DFT results

Sc2OsNi (P4/mmm)
functional: GGA-PBEsol
bulk modulus: 144 GPa

Ba4Pd (Pm-3m), lattice parameters set to Ba4Ni values
functional: GGA-PBEsol
bulk modulus: 19 GPa

Hf4Mo (R-3m), lattice parameters set to Ta4Mo values
functional: HSE
bulk modulus: 221 GPa

AsSbSeTe2 (R3m)
functional: PET-OMat-S+D3(BJ) (machine-learned potential)
bulk modulus: 38 GPa

A15 triniobium aluminide
functional: PET-OMat-S (machine-learned potential)
bulk modulus: 144 GPa
measured: bulk modulus = 177 GPa (powder)

C5H3At2N (Fmm2), lattice parameters set to C5H3I2N values
functional: rVV10
bulk modulus: 20 GPa

Zr2Co3NiSi4 (P-4m2)
functional: PET-OMat-S (machine-learned potential)
bulk modulus: 170 GPa

Cu3IrIn8 (Pm-3m)
functional: HSE
bulk modulus: 71 GPa

NbZr3SnO10 (R3m)
functional: MACE-MPA-0 (machine-learned potential)
bulk modulus: 170 GPa

Lu2Co3NiSi4 (Ibam), ordering with Ibam symmetry, 50% of pairs unlike
functional: PET-OMat-S (machine-learned potential)
bulk modulus: 146 GPa

NiAs-type titanium monosulfide
functional: r²SCAN
bulk modulus: 145 GPa

Ni12AlBi3 (P4/mmm)
functional: GGA-PBEsol
bulk modulus: 172 GPa

NiAgAu2In2 (P3m1)
functional: GGA-PBEsol
bulk modulus: 117 GPa

Ru2CuAl6 (Immm)
functional: MACE-MPA-0 (machine-learned potential)
bulk modulus: 103 GPa

Sc2SnSe (Cmcm)
functional: PET-MAD-S 1.6 (machine-learned potential)
bulk modulus: 72 GPa

Sc6UO12 (R-3)
functional: MACE-MPA-0+D3(BJ) (machine-learned potential)
bulk modulus: 160 GPa

Ru2PtCu4Al3 (P3m1)
functional: MACE-MPA-0 (machine-learned potential)
bulk modulus: 137 GPa

NbFeNi (Pma2)
functional: MACE-MPA-0 (machine-learned potential)
bulk modulus: 173 GPa

PtPd3Ni4 (I4/mmm)
functional: SevenNet-l3i5 (machine-learned potential)
bulk modulus: 182 GPa

Co2NiRuAl4 (Pmm2)
functional: GGA-PBEsol
bulk modulus: 194 GPa

Pd5Cu3 (I4mm)
functional: r²SCAN
bulk modulus: 176 GPa

Cs2SnCl5Br (I4mm), lattice parameters set to Cs2GeCl5Br values
functional: PET-MAD-S 1.6 (machine-learned potential)
bulk modulus: 15 GPa

WMo5N3 (P3m1)
functional: PET-MAD-S 1.6 (machine-learned potential)
bulk modulus: 257 GPa

TlInBiH (P3m1)
functional: rev-vdW-DF2
bulk modulus: 25 GPa

NaLuSe2 (R-3m)
functional: GGA-PBEsol
bulk modulus: 43 GPa

ordered Zn0.2Hg0.8S0.4Se0.6 (Imm2)
functional: PET-MAD-S 1.6 (machine-learned potential)
bulk modulus: 52 GPa

CS2 (carbon disulfide) (P42/mnm), under an applied pressure of 1.5 GPa
functional: r2SCAN+D3(BJ)
bulk modulus: 15 GPa

ordered Sn0.5Ge0.5 (Pmma)
functional: GGA-PBEsol
bulk modulus: 52 GPa

TlYbSe2 (P63/mmc)
functional: PET-OMat-S (machine-learned potential)
bulk modulus: 40 GPa

ordered ScP0.5As0.5 (P63/mmc)
functional: r²SCAN
bulk modulus: 97 GPa

LuIn2BiTe4 (P2/m)
functional: PET-OMat-S (machine-learned potential)
bulk modulus: 28 GPa

Fe2Au5Si (Pbam)
functional: r²SCAN
remark: not the ground state
bulk modulus: 137 GPa